Simulation summary

## orthorhombic TaNbPd₄ [Cmmm, No. 65], (001) in-plane biaxial strain of -1%
DFT-PBEsol results
volume: 15 Å³ per atom

## hexagonal BaHgP [P6₃/mmc, No. 194]
hybrid DFT (HSE06) results
theoretical bandgap: 0.0 eV

## trigonal Mn₂Ga₂Se₅ [P3̄m1, No. 164]
DFT (LDA) results
remark: not the ground state
lowest optical phonon frequency at Γ (imaginary shown as negative): 29.64 1/cm

## orthorhombic AuAg₄In [Cmmm, No. 65]
HLE17 results
density of states within about 0.2 eV of the Fermi energy: 0.271 states/eV per atom

## beta-RbCuC₂
r2SCAN+D3(BJ) results
electron effective mass m*: 0.47 m_e

## cubic RhNiZnGa [F4̄3m, No. 216], (110) in-plane biaxial strain of +1.2%
OFR2 results
volume: 13 Å³ per atom

## hexagonal InYAl [P6̄2m, No. 189]
PET-MAD-S 1.6 (machine-learned potential) results
heat of formation: -0.5 eV per atom

## C14H8O2 [P21/c], at 0.5 GPa
HSE06+D3 results
theoretical bandgap: 3.2 eV

## tetragonal SiO₂ (silicon dioxide) [I4₁/amd, No. 141], uniaxial [100] strain of -1%
DD-RSH-CAM results
theoretical minimum vertical band gap: 11.85 eV
experimental value: unstrained SiO2 (P42/mnm): optical gap = 8.75 eV (single crystal, 290 K, optical absorption threshold)

## monoclinic PbH₄O₂Br₂ [C2/m, No. 12]
SG4 results
harmonic mean of the directional hole effective masses: 1.505 m_e

## orthorhombic Ag₇Cd [Fmmm, No. 69], in the Ag₇In lattice
hybrid DFT (HSE06) results
density of states within about 0.2 eV of the Fermi energy: 0.242 states/eV per atom

## tetragonal YScMg₆ [P4/mmm, No. 123]
N12 results
volume: 23 Å³ per atom

## C7F5N [Pc]
HSE06+D3 results
remark: doubtful
electron effective mass m*: 8.18 m_e

## Mo3Co3Ag [R3m], at 8 GPa
DFT (r2SCAN) results
density of states within about 0.2 eV of the Fermi energy: 0.718 states/eV per atom
spin polarisation in the vicinity of the Fermi level: -10.85 %
maximum site-projected spin moment: 1.588 Bohr magnetons

## orthorhombic Cu₆SiGe [Pmm2, No. 25], uniaxial [100] strain of -3%
WC results
theoretical bandgap: 0.0 eV

## monoclinic Ag₂BiSbO₄ [C2, No. 5]
r2SCAN+D3(BJ) results
remark: doubtful: it includes the strain energy of another functional's geometry
heat of formation: -0.9 eV per atom